Calculated properties

Tl3ClBr2 [P-6m2], +2.4% biaxial strain in the (0001) plane
functional: PBE
lowest optical phonon frequency at Γ (imaginary shown as negative): 15.11 cm^-1

rhombohedral Cu2Ni2Co [#160], at p = 10 GPa
functional: LDA
electronic DOS in a window of about ±0.2 eV centered on the Fermi energy: 0.931 states/eV per atom
spin polarisation near the Fermi level: -49.65 %
highest spin magnetic moment among all atomic sites: 1.432 μB

hexagonal ordered Zr0.5Ti0.5N [#187], (0001) plane strained biaxially by -0.75%
functional: r²SCAN
lowest optical phonon frequency at Γ (imaginary shown as negative): 209.8 cm^-1

orthorhombic HfGeO4 [#65], (001) plane strained biaxially by +2%
functional: LAK
electron effective mass m*: 0.37 m_0

rhombohedral AgMo6S8 [#148], uniaxially strained by -0.75% along [1-100]
functional: PBE
energy difference ΔE with respect to the unstrained lattice: 0.255 meV/atom
uniaxial stress (+ tensile, − compressive): -0.520 GPa

HfZrTi2N4 [Pmm2]
functional: MACE-MPA-0 (machine-learned potential)
lowest optical phonon frequency at Γ (imaginary shown as negative): 124.5 cm^-1

PtSnS4, atomically thin sheet, keeping the SnPtSe4 lattice
functional: r²SCAN
calculated lowest direct bandgap: 1.914 eV

CaSr3O8 [R-3]
functional: SevenNet-l3i5 (machine-learned potential)
atomic volume: 15.5 Å³/atom

InAlSb2 [P3m1], -0.5% biaxial strain in the (0001) plane
functional: PBEsol
calculated lowest direct bandgap: 0.416 eV

β-cristobalite SiO2 [#227], (110) plane strained biaxially by +2%
functional: PW91
calculated lowest direct bandgap: 5.332 eV
expt.: unstrained SiO2 (P42/mnm): optical gap = 8.75 eV (single crystal, 290 K, optical absorption threshold)

monoclinic Ga2In3ScN6 [#8]
functional: HSEsol
calculated energy gap: 1.86 eV

rhombohedral HfZnO3 [#161]
functional: SevenNet-0 (machine-learned potential)
elastic modulus C44: 70.18 GPa
VRH Poisson's ratio: 0.326
vL (polycrystal): 5.821 km s⁻¹
aggregate shear-wave velocity VS: 2.959 km s⁻¹
ΘD (elastic): 433.3 K

orthorhombic TiSnSr2O6 [#25], keeping the Ba2SnTiO6 lattice
functional: PBE
calculated energy gap: 1.80 eV

monoclinic Al2Ni [#12]
functional: PBEsol
atomic volume: 13.2 Å³/atom

tetragonal CoPt2Fe9 [#123]
functional: EAM (force field)
elastic modulus C44: 128.8 GPa
VRH Poisson's ratio: 0.324
vL (polycrystal): 5.427 km s⁻¹
aggregate shear-wave velocity VS: 2.771 km s⁻¹
ΘD (elastic): 409.1 K

orthorhombic Ni2Fe [#69]
functional: LDA
electronic DOS in a window of about ±0.4 eV centered on the Fermi energy: 1.075 states/eV per atom
spin polarisation near the Fermi level: -46.95 %
highest spin magnetic moment among all atomic sites: 2.577 μB

HfSnO4 [P2/c], -1.2% biaxial strain in the (010) plane
functional: SevenNet-l3i5 (machine-learned potential)
energy difference ΔE with respect to the unstrained lattice: 2.202 meV/atom
average of the two in-plane principal stresses (tension taken as positive): -2.078 GPa

hexagonal Zn2Na [#191]
functional: PBEsol
atomic volume: 17.9 Å³/atom

alpha-MnS [#225]
functional: PBE
remark: not the ground state; doubtful
electronic DOS in a window of about ±0.2 eV centered on the Fermi energy: 0.460 states/eV per atom
spin polarisation near the Fermi level: 9.01 %
VRH Poisson's ratio: 0.218
vL (polycrystal): 5.086 km s⁻¹

trigonal Sn6S [#163], (0001) plane strained biaxially by -1%
functional: rev-vdW-DF2
remark: doubtful
energy difference ΔE with respect to the unstrained lattice: 1.491 meV/atom

tetragonal CdKSb [#129], (001) plane strained biaxially by -2%
functional: PBEsol
atomic volume: 30.4 Å³/atom

fcc W
functional: LDA
total density of states (TDOS) at EF: 1.230 states/eV per atom

cubic In12PdEu4 [#229]
functional: PBE+U
ΔEf: -0.40 eV/atom

Sn2PtS4Se2, sheet, -0.8% biaxial strain in its plane
functional: PBE
mean nearest-neighbour (NN) spacing: 2.498 Å
z_max − z_min of the atomic positions: 3.038 Å
shortest Se–neighbor distance in the first coordination shell: 2.526 Å
largest Se–ligand distance in the first coordination shell: 2.702 Å